{"compound": "GaSe", "space_group": "P-6m2", "system": "sheet, 1 layer", "method": "DFT (LDA)", "formation energy [eV/atom]": -0.52}
{"compound": "Hf2ZrTiN4", "space_group": "P2/m", "system": "neutral Hf-on-Zr antisite, 32-atom cell", "method": "DFT (PBEsol)", "mean outward shift of the defect site's first shell of neighbours [Å]": -0.030, "largest shift of a host atom [Å]": 0.033}
{"compound": "SnGeSe2", "space_group": "R3m", "system": "(11-20) surface, 4.1 Å film", "method": "DFT (PBE)", "ionization energy [eV]": 4.84}
{"compound": "tetragonal AgInTe2", "space_group": "P-421m", "system": "(100) face, d_slab = 3.7 Å", "method": "DFT (PBEsol)", "electron affinity [eV]": 4.44}
{"compound": "monoclinic ordered ZnIn1.5Ga0.5Te4", "space_group": "C2", "method": "HSEsol", "remark": "doubtful: it includes the strain energy of another functional's geometry", "energy of mixing from ZnIn2Te4 and ZnGa2Te4 in the I-4 structure [meV/atom]": 4.580}
{"compound": "tetragonal NaS2", "space_group": "I-42d", "method": "MACE-MPA-0 (machine-learned potential)", "volume [Å³/atom]": 23.8, "observed": "volume = 22.62 Å³/atom (diffraction)"}
{"compound": "rhombohedral SnMgN2", "space_group": "R3m", "system": "(11-20) face, d_slab = 3.4 Å", "method": "PBE+D3(BJ)", "ionization energy [eV]": 5.35}
{"compound": "hexagonal AlBN2", "space_group": "P-6m2", "method": "SCAN", "calculated band gap [eV]": 3.40}
{"compound": "orthorhombic ordered Ga0.25Al0.75N", "space_group": "C222", "system": "neutral Ga monovacancy (V_Ga), 32-atom supercell under -2.4% (110) biaxial strain ({100} of the parent cubic lattice)", "method": "rSCAN", "calculated widest gap near the Fermi level [eV]": 1.938, "calculated gap between filled and empty levels [eV]": 0.288, "observed": "Ga0.25Al0.75N (alloy, P63mc): band gap = 5.2 eV (film, doped, 295 K, photoluminescence)"}
{"compound": "tetragonal AgNi", "space_group": "P4/mmm", "method": "rSCAN", "remark": "doubtful: it includes the strain energy of another functional's geometry", "energy of mixing from Ni and Ag in the Fm-3m structure [meV/atom]": 326.4}
{"compound": "orthorhombic IrWO4", "space_group": "Cmmm", "system": "(100) face, d_slab = 13.1 Å", "method": "DFT (r2SCAN)", "work function [eV]": 5.88}
{"compound": "C", "space_group": "R-3m", "system": "sheet, 4 layers", "method": "r2SCAN+rVV10", "calculated band gap [eV]": 0.00, "observed": "C (graphene): band gap = 0.5 eV (monolayer, film, epitaxial layer periodically bonded to SiC substrate, grown at 1360 C; not free-standing graphene, angle-resolved photoemission)"}